{"compound": "Ga2Al2BP5", "space_group": "R3m", "system": "14% unlike-species pairs, R3m ordering", "method": "PET-OMAD-S (machine-learned potential)", "ΔE relative to the R3m ordered structure (43% unlike pairs) [meV per atom]": 1.033}
{"compound": "Ca3WO6", "space_group": "P21/c", "system": "at 1.5 GPa", "method": "PBEsol", "theoretical direct band gap [eV]": 3.384}
{"compound": "vanadium cobalt germanide VCoGe", "space_group": "I4mm", "method": "HSE06", "theoretical band gap Eg [eV]": 0.00}
{"compound": "indium gallium aluminum arsenide InGaAl5As7", "space_group": "R3m", "system": "fixed InGaAl5P7 cell", "method": "r2SCAN", "theoretical direct band gap [eV]": 1.534}
{"compound": "Bi4Ge3O12 (BGO)", "space_group": "I4/mmm", "method": "TASK", "median of the optical transition energies [eV]": 8.122}
{"compound": "cesium rhodium selenide CsRhSe2", "space_group": "R-3m", "method": "v2-sregTM", "me* [m_e]": 0.33}
{"compound": "NbO2 (niobium(IV) oxide)", "space_group": "Fm-3m", "method": "r2SCAN", "K0 [GPa]": 286, "expt.": "NbO2 (phase not stated): bulk modulus = 236 GPa (298 K, adiabatic)"}
{"compound": "Sr2GeO4 (strontium orthogermanate)", "space_group": "Fddd", "system": "-0.8% strain applied along the [100] axis", "method": "PBEsol", "elastic strain energy [meV per atom]": 0.442, "uniaxial stress (tension positive) [GPa]": -0.964}
{"compound": "ordered RbZn0.5Cd0.5As", "space_group": "P-4m2", "method": "HSE06", "density ρ [g/cm3]": 4.882, "mean nearest-neighbour distance [Å]": 2.976, "unit cell dimension a [Å]": 4.522, "cell length c [Å]": 8.295, "average nearest-neighbor distance at the 18-coordinate Rb site [Å]": 3.957}
{"compound": "hexagonal triberyllium dinitride", "system": "-1.5% (0001) biaxial strain", "method": "r2SCAN", "theoretical direct band gap [eV]": 5.482, "expt.": "Be3N2 (Ia-3): band gap = 3.8 eV (film, ellipsometry)"}
{"compound": "intermetallic Hg5Cu3", "space_group": "P4/mmm", "method": "LDA", "remark": "doubtful: it relaxed to a cell whose proportions differ from the given one's by over 8%", "enthalpy of formation [eV/atom]": 0.11}
{"compound": "ordered MgZr0.5Ti0.5N2", "space_group": "P2/m", "method": "PBEsol", "hole conductivity effective mass (directional harmonic mean) [m_e]": 0.440}